According to rVV10, C2N2Se3 in Pnma has a calculated band gap Eg of 1.61 eV. At the r²SCAN+D3(BJ)-ATM level, C5H4N2O3S2 in P-1 shows a cell volume per atom of 10.9 A^3/atom. Measurements on it find a volume of 11.38 Å³/atom (293 K, diffraction). According to MS-B86bl, NbWMoS6 in P3m1 (+3% uniaxial strain along [11-20], other dimensions held) has a density of states within about 0.2 eV of the Fermi energy of 0.297 states/eV per atom. At the DFT (r2SCAN) level, PdPtFe6 in P-6m2 shows a density of 10.04 g/cm3, a mean distance to the closest neighbouring atom of 2.597 angstrom, an a-axis lattice constant of 5.209 angstrom, a c-axis length of 4.480 angstrom and an average distance from the Pd site to its 12 nearest neighbors of 2.651 angstrom. At the mBJ level, InAl5P2As4 in Cm shows a calculated band gap Eg of 1.93 eV. According to DFT (r2SCAN), Si7Ge2Sn5 in R3m (remark: doubtful: the gap is so narrow that the bands may be crossed or inverted) has a calculated band gap Eg of 0.05 eV. At the OFR2 level, Mg3Y3PtCu2 in P-62m (at 4 GPa) shows a cell volume per atom of 19.9 A^3/atom. At the r²SCAN+D3(BJ) level, Ga4TeSe3 in Pm shows a cell volume per atom of 26.0 A^3/atom. At the MS2 level, BeZn3Te4 in P-4m2 shows a calculated minimum direct band gap of 1.942 eV. At the DFT (r2SCAN) level, MnIr2Ge in Fm-3m shows a magnetic moment of 1.25 μB per atom. According to SevenNet-l3i5 (machine-learned potential), YAuOSe in Cmme has a cell volume per atom of 19.2 A^3/atom. According to HSE06+D3(BJ), TaNbO in P4mm has an E_f of -1.16 eV atom⁻¹.